Task: estimate the r²SCAN+U result for Ti8O11 (space group C2/m).
Answer: maximum local moment m_max 0.92 μ_B and saturation magnetization 0.00 T

Q: What does HSE06 hybrid DFT give for FeCr₄VS₈ (iron chromium vanadium sulfide) (space group P2/m, No. 10)?
A: The maximum local moment m_max is 3.50 μ_B, the saturation magnetization is 0.00 T and the ferromagnetic stabilization energy relative to the lowest competing magnetic order is -49 meV per magnetic atom.

Q: What does r2SCAN meta-GGA give for HfTaCo₄ intermetallic (space group P4/mmm, No. 123)?
A: The maximum local moment m_max is 1.72 μ_B, the saturation magnetization is 0.00 T, the modulus of the electron spin polarization P(E_F) is 0.0 % and the ferromagnetic stabilization energy relative to the lowest competing magnetic order is 0.0 meV per magnetic atom.

Task: estimate the r²SCAN+U result for NaMnF5 (space group P21) (remark: the magnetic order is undecided).
Answer: maximum local moment m_max 2.43 μ_B, saturation magnetization 0.38 T and ferromagnetic stabilization energy relative to the lowest competing magnetic order 0.0 meV per magnetic atom

Q: What does HSE06 hybrid DFT give for Sm₂MnReO₆ (samarium manganese rhenium oxide) (space group P2₁/c, No. 14) (remark: 4f moments left out)?
A: The maximum local moment m_max is 4.18 μ_B, the saturation magnetization is 0.19 T and the ferromagnetic stabilization energy relative to the lowest competing magnetic order is 11 meV per magnetic atom.

Task: estimate the r2SCAN meta-GGA result for WMoF6 (space group P21/c).
Answer: maximum local moment m_max 1.68 μ_B, saturation magnetization 0.00 T and ferromagnetic stabilization energy relative to the lowest competing magnetic order -48 meV per magnetic atom

Task: estimate the DFT (PBE) result for GdPd₂Ge₂ (gadolinium palladium germanide) (space group I4/mmm, No. 139).
Answer: maximum local moment m_max 6.99 μ_B, saturation magnetization 0.00 T, modulus of the electron spin polarization P(E_F) 0.0 % and ferromagnetic stabilization energy relative to the lowest competing magnetic order -5 meV per magnetic atom

Q: What does r2SCAN meta-GGA give for Ba₃Mn₂Ni₄As₆ (barium manganese nickel arsenide) (space group Fmmm, No. 69)?
A: The maximum local moment m_max is 3.70 μ_B, the saturation magnetization is 0.00 T, the modulus of the electron spin polarization P(E_F) is 0.0 % and the ferromagnetic stabilization energy relative to the lowest competing magnetic order is -104 meV per magnetic atom.

Q: What does r2SCAN meta-GGA give for Cd3Fe(SO4)4 (space group Pm) (remark: the magnetic order is undecided)?
A: The maximum local moment m_max is 3.49 μ_B and the saturation magnetization is 0.16 T.

Task: estimate the r2SCAN meta-GGA result for LuCo₄In intermetallic (space group F-43m, No. 216).
Answer: maximum local moment m_max 1.83 μ_B, saturation magnetization 0.87 T, modulus of the electron spin polarization P(E_F) 57 % and ferromagnetic stabilization energy relative to the lowest competing magnetic order 43 meV per magnetic atom
Experimentally, it has a saturation moment per atom of 0.5717 μB (single crystal, 5 K, SQUID magnetometry).

Q: What does r²SCAN+U give for Cr₂FO₃ (space group Pmn2₁, No. 31) (remark: the magnetic order is undecided)?
A: The maximum local moment m_max is 2.26 μ_B, the saturation magnetization is 0.97 T, the modulus of the electron spin polarization P(E_F) is 100 % and the ferromagnetic stabilization energy relative to the lowest competing magnetic order is 1 meV per magnetic atom.

Q: What does r²SCAN+rVV10 give for OPThTi (space group P4/nmm, No. 129)?
A: The maximum local moment m_max is 0.47 μ_B, the saturation magnetization is 0.00 T, the modulus of the electron spin polarization P(E_F) is 0.0 % and the ferromagnetic stabilization energy relative to the lowest competing magnetic order is -8 meV per magnetic atom.

Q: What does r²SCAN+U give for Sr2BiCoO6 (space group P21/c)?
A: The maximum local moment m_max is 2.93 μ_B, the saturation magnetization is 0.00 T and the ferromagnetic stabilization energy relative to the lowest competing magnetic order is -72 meV per magnetic atom.

Task: estimate the r²SCAN+U+rVV10 result for rinneite (Cl₆FeK₃Na) (remark: the magnetic order is undecided).
Answer: maximum local moment m_max 3.62 μ_B, saturation magnetization 0.00 T and ferromagnetic stabilization energy relative to the lowest competing magnetic order 0.0 meV per magnetic atom

Task: estimate the DFT (PBE) result for inverse Heusler CoFe₂Ga.
Answer: maximum local moment m_max 2.57 μ_B, saturation magnetization 1.32 T, modulus of the electron spin polarization P(E_F) 39 % and ferromagnetic stabilization energy relative to the lowest competing magnetic order 83 meV per magnetic atom
As measured, CoFe2Ga (L2_1, Fm-3m) has a saturation moment per atom of 1.27 μB.

Q: What does r²SCAN+U give for GdVO3 (space group Pnma)?
A: The maximum local moment m_max is 6.84 μ_B and the saturation magnetization is 1.01 T.